ordered PbGe3.5Si1.5 [P3m1]
functional: r2SCAN+rVV10
volume: 24.6 Å³/atom

WNb2Mo3 [P4/mmm]
functional: r2SCAN meta-GGA
density of states within about 0.2 eV of the Fermi level: 0.485 states/eV per atom
Drude plasma energy (mean over directions): 7.306 eV
Drude plasma energy (in the basal plane): 7.566 eV
Drude plasma energy (along c): 6.754 eV
resistivity times mean free path, ρλ (mean over directions): 8.036 10⁻¹⁶ Ω m²
resistivity times mean free path, ρλ (in the basal plane): 7.567 10⁻¹⁶ Ω m²

CuInAl3GaO8 [R3m], -0.5% biaxial strain in the (0001) plane
functional: HSE06 hybrid DFT
lowest optical phonon at the zone centre (negative if imaginary): 110.0 cm⁻¹

NaLiPd3O4 [Imm2]
functional: HSE06 hybrid DFT
volume: 12.0 Å³/atom

Zr2Ni2GeSi [P4mm], on the lattice of Nb2Ni2GeSi
functional: HSE06 hybrid DFT
density of states within about 0.2 eV of the Fermi level: 0.433 states/eV per atom

Ba3FeBi2O9 [P-3m1], +4.5% shear strain between [11-20] and [1-100]
functional: r2SCAN+rVV10
theoretical band gap: 0.00 eV

CsPO3 [Immm]
functional: r2SCAN meta-GGA
formation energy: -2.35 eV/atom
experiment: CsPO3 (phase not stated): formation enthalpy = -296.7 kcal/mol (298 K)

Mg2PbSiSb4 [I-4], +1.6% biaxial strain in the (001) plane, other dimensions held
functional: optB88-vdW
remark: doubtful: the gap is so narrow that the bands may be crossed or inverted
theoretical band gap: 0.04 eV

ScAu4 [I4/m], +2.4% uniaxial strain along [110]
functional: r2SCAN meta-GGA
lowest optical phonon at the zone centre (negative if imaginary): 68.96 cm⁻¹

NbSn3S7Se [P3m1]
functional: TPSS
density of states within about 0.4 eV of the Fermi level: 0.202 states/eV per atom

WTaRh6 [P-6m2]
functional: MACE-MPA-0 (machine-learned potential)
formation energy: -0.42 eV/atom

1T-PtTe2
functional: rVV10
density of states within about 0.4 eV of the Fermi level: 0.423 states/eV per atom
highest zone-centre vibration of the computed cell: 155.4 cm⁻¹

ordered Rb0.5K0.5Br [R-3m]
functional: GGA-PBEsol
theoretical band gap: 4.25 eV

MgHfRhGa [F-43m]
functional: HSE06 hybrid DFT
formation energy: -0.61 eV/atom

SnSe3 [P4/mmm]
functional: r2SCAN meta-GGA
theoretical band gap: 0.00 eV

Ca2Ti2SnSiO10 [C2]
functional: r2SCAN+D3(BJ)
theoretical band gap: 3.15 eV

Co7Al2 [P-3m1]
functional: EAM (force field)
lowest optical phonon at the zone centre (negative if imaginary): 105.0 cm⁻¹

ordered Ge0.3Si0.7 [R3m], +0.75% biaxial strain in the (0001) plane
functional: GGA-PBEsol
volume: 21.0 Å³/atom

TaTi3C2N2 [I4/mmm]
functional: HSE06 hybrid DFT
density of states within about 0.2 eV of the Fermi level: 0.281 states/eV per atom

In3AlAs2P2 [P3m1]
functional: r2SCAN meta-GGA
formation energy: -0.43 eV/atom

InGa5P3Bi3 [P3m1]
functional: r2SCAN meta-GGA
remark: without LO-TO splitting
highest zone-center phonon: 336 cm-1

BeCdSe2 [Pmc21]
functional: r2SCAN meta-GGA
formation energy: -0.80 eV/atom

Ag2GeSiS4 [Fmm2]
functional: r2SCAN meta-GGA
lowest optical phonon at the zone centre (negative if imaginary): 29.46 cm⁻¹

MgFeNi2C [P4/mmm], -1.5% uniaxial strain along [100], other dimensions held
functional: DFT-LDA
theoretical band gap: 0.00 eV

Ti4C2GeSn [P-6m2]
functional: r2SCAN meta-GGA
resistivity at 300 K: 20.6 μΩ cm

Al2B [P-3m1]
functional: HISS
volume: 12.6 Å³/atom

GaTeCl [P21/m]
functional: optPBE-vdW
remark: without LO-TO splitting
highest zone-center phonon: 368 cm-1

HfAgCu4 [F-43m]
functional: r2SCAN meta-GGA
remark: without LO-TO splitting
highest zone-center phonon: 334 cm-1

VPtAl [F-43m]
functional: PET-OMat-S (machine-learned potential)
highest zone-centre vibration of the computed cell: 340.0 cm⁻¹

SnMg3SeTe3 [Pmm2]
functional: AM05
volume: 34.6 Å³/atom

Ti3MoC3N [R3m]
functional: rMS-RPBEl
density of states within about 0.2 eV of the Fermi level: 0.370 states/eV per atom

2H-WSe2, +6.75% shear strain between [1-100] and [11-20]
functional: rVV10
remark: without LO-TO splitting
highest zone-center phonon: 290 cm-1
experiment: unstrained WSe2 (P63/mmc): highest zone-centre phonon = 310 cm⁻¹ (resonant Raman scattering)